| formula | symmetry | system | lab value | functional | formation energy [eV/atom] |
|---|---|---|---|---|---|
| Al9Re8Ge7H | No. 6 | no spin | - | r2SCAN | -0.20 |
| Ga2Fe3Ca | No. 191 | - | - | r2SCAN | -0.10 |
| Ir4BaSb12 | No. 204 | - | - | r2SCAN | -0.45 |
| CoCrB8 | No. 10 | - | - | r2SCAN | -0.16 |
| Pt2RhP6 | No. 61 | - | - | r2SCAN | -0.72 |
| GaZnAgSe3 | No. 8 | - | - | r2SCAN+rVV10 | -0.60 |
| BiSbO3 | P21212 | - | - | r2SCAN | -1.35 |
| Co3Ge | No. 63 | - | - | r2SCAN | 0.01 |
| Be2ZnSe3 | No. 9 | - | - | r2SCAN | -0.90 |
| Mo3Mn2Cu2O12 | No. 19 | - | - | r2SCAN+U | -1.77 |
| ScZrP2 | I41/amd | - | - | r2SCAN | -1.63 |
| B7AsO12 | No. 14 | - | - | r2SCAN | -2.36 |
| CrSi11O25 | No. 1 | - | - | r2SCAN | -2.85 |
| Ca2O4H2 | No. 12 | - | - | r2SCAN | -2.06 |
| CdAu2 | No. 63 | - | - | r2SCAN | -0.17 |
| Sn2Ca5As6 | No. 12 | - | - | r2SCAN | -0.96 |
| SrGeAs2 | No. 122 | no spin | - | HSE06 | -0.60 |
| Hg4Mg11GeTe16 | No. 21 | - | - | HSEsol | -0.73 |
| Mo2SiO8 | No. 20 | - | - | r2SCAN+rVV10 | -2.20 |
| NbSc4C4Br | No. 166 | - | - | r2SCAN | -0.90 |
| γ-Si3N4 | - | - | formation enthalpy -776 kJ/mol (powder, oxide melt drop solution calorimetry) | HSE06 | -1.05 |
| Be3CdS4 | No. 4 | - | - | r2SCAN+rVV10 | -1.09 |
| CoTe2 | Pbcn | - | CoTe2 (Pnnm): formation enthalpy -19.5 kcal/mol (measured at 603-723 K, corrected to 298 K with estimated heat capacity change, emf cell) | r2SCAN | -0.14 |
| AlBa3N3 | No. 14 | - | - | r2SCANh | -0.88 |
| Al2Si2O7 | Fd-3m | - | Al2Si2O7 (metakaolinite): formation enthalpy -3341 kJ/mol (298 K) | r2SCAN | -2.82 |
| AgLuTe2 | No. 113 | - | - | r2SCAN+rVV10 | -0.99 |
| CuNiSb2 | No. 51 | - | - | r2SCAN | -0.10 |
| Nb3Ru2O10 | No. 136 | - | - | r2SCAN | -2.31 |
| Cu6DyNaO8 | No. 200 | - | - | r2SCAN+U | -1.39 |
| HfAs2O7 | No. 5 | - | - | r2SCAN | -2.07 |
| BN | No. 160 | - | BN (hexagonal, P63/mmc): formation enthalpy -1.318 eV/atom (298 K) | r2SCAN | -1.30 |
| Ti16Ge8O47Se | P1 | - | - | HSE06 | -2.62 |